## (0001) hexagonal La2O3 surface (P-3m1), t_film = 12.1 Å
HSE06@PBE results
calculated lowest direct bandgap: 5.771 eV
experiment: La2O3 (C-form, Ia-3): optical gap = 5.6 eV (film, onset of strong absorption, UV absorption edge)

## (001) tetragonal LiInO2 surface, t_film = 9.3 Å
DFT-PBE results
calculated lowest direct bandgap: 1.734 eV

## YPaO4 (I41/amd), (110) surface, 3.8 Å film
DFT-PBEsol results
calculated lowest direct bandgap: 3.142 eV

## ordered GaTe0.5Se0.5 (P3m1)
PBE+D3 results
calculated lowest direct bandgap: 0.415 eV
experiment: GaTe0.5Se0.5 (alloy, monoclinic, C2/m): band gap = 1.8 eV (nanostructure, photoluminescence)

## (110) zinc-blende GaP surface (F-43m), t_film = 11.7 Å
DFT-HSE06 results
calculated lowest direct bandgap: 2.518 eV
experiment: bulk GaP (F-43m): smallest direct gap = 2.88 eV

## SnGeSSe (P21/m), 2D form, 2 layers thick
PBE0@PBE results
calculated lowest direct bandgap: 1.961 eV

## (110) MgHfN2 surface (I-42d), t_film = 3.4 Å
optB88-vdW results
calculated lowest direct bandgap: 1.394 eV

## Al5InP3As3 (Cm)
HSE06@PBE results
calculated lowest direct bandgap: 2.352 eV

## geikielite (MgTiO3)
HSEsol results
calculated lowest direct bandgap: 5.295 eV
experiment: band gap = 3.7 eV (geikielite)

## CaMg2I6 (C2/m)
HSE03 results
calculated lowest direct bandgap: 4.281 eV

## α-quartz GeO2 (P3221), (0001) surface, 9.5 Å film
HSE06@PBE results
calculated lowest direct bandgap: 5.241 eV
experiment: bulk GeO2 (hexagonal, quartz type, P3121): band gap = 6.6 eV

## (11-20) PbCdSTe surface (R3m), t_film = 8.5 Å
DFT-PBE results
calculated lowest direct bandgap: 1.831 eV

## ZrPtS2Se2 (Pm), 2D form, 4 layers thick
PBE0@PBE results
calculated lowest direct bandgap: 1.591 eV

## (001) monoclinic Ag2CO3 surface, t_film = 9.8 Å
DFT-r2SCAN results
calculated lowest direct bandgap: 1.604 eV

## (100) ordered Si0.5Sn0.5 surface (Imm2), H-capped slab of thickness 6.3 Å
revPBE+D3(BJ) results
calculated lowest direct bandgap: 1.462 eV

## (11-20) ordered ZnSe0.5Te0.5 surface (P3m1), t_film = 4.2 Å
HSE06@PBE results
calculated lowest direct bandgap: 3.505 eV
experiment: bulk ZnSe0.5Te0.5 (alloy, F-43m): band gap = 2.12 eV

## YScInN3, (010)-oriented film, thickness t ≈ 7 Å (ordered-cell indices)
HSEsol results
calculated lowest direct bandgap: 2.450 eV

## anatase-type ZrO2 (I41/amd), (001) surface, 10.8 Å film
DFT-PBEsol results
calculated lowest direct bandgap: 3.227 eV
experiment: bulk ZrO2 (monoclinic, P21/c): smallest direct gap = 5.3 eV (electron energy loss spectroscopy)

## YSc5N6 (C2/m), (100) surface, 9.6 Å film
DFT (LDA) results
calculated lowest direct bandgap: 0.513 eV

## Re3Te2Se2Br (P-1), sheet, 2 layers
HSE06@PBE results
calculated lowest direct bandgap: 1.506 eV

## ordered Mg0.5Zn0.5Cl2 (C2/m), 2D form, 1-layer-thick film
PBE+D3 results
calculated lowest direct bandgap: 4.646 eV

## (110) zinc-blende BP surface, t_film = 16.0 Å
DFT-HSE06 results
calculated lowest direct bandgap: 2.320 eV
experiment: BP (F-43m): smallest direct gap = 4.25 eV (film, photo- and electroreflectance)

## (010) ordered Hf0.5Ti0.5O2 surface (P21/m), t_film = 5.5 Å
DFT-PBE results
calculated lowest direct bandgap: 3.648 eV

## GaPO4 (I-4)
DFT-PBE results
calculated lowest direct bandgap: 4.857 eV
experiment: GaPO4 (P3121): band gap = 7.1 eV

## Sn3S5Se (R3), 2D form, 1-layer-thick film
HSE06@PBE results
calculated lowest direct bandgap: 2.474 eV

## Janus SnSSe (P3m1)
DFT (LDA) results
calculated lowest direct bandgap: 1.109 eV

## ZnSnO3 (C2/m)
optB86b-vdW+U results
calculated lowest direct bandgap: 0.935 eV
experiment: ZnSnO3 (R-3): band gap = 3.7 eV (powder, optical absorption)

## ZnF2, (001)-oriented film, approximately 8 Å thick, with Hg on the outermost Zn sites
HSE06@PBE results
calculated lowest direct bandgap: 4.662 eV

## (11-20) PbSnSeTe surface (R3m), t_film = 8.8 Å
HSE06@PBE results
calculated lowest direct bandgap: 1.424 eV

## (001) rock-salt MgO surface, t_film = 12.7 Å
DFT-PBE results
calculated lowest direct bandgap: 3.614 eV
experiment: bulk MgO (Fm-3m): band gap = 7.6 eV

## zinc-blende AlAs (F-43m)
RPBE results
calculated lowest direct bandgap: 1.893 eV
experiment: smallest direct gap = 3.1 eV (zincblende, low temperature)

## (110) Mg2SO surface (P4/mmm), t_film = 14.6 Å
PBE0@PBE results
calculated lowest direct bandgap: 5.193 eV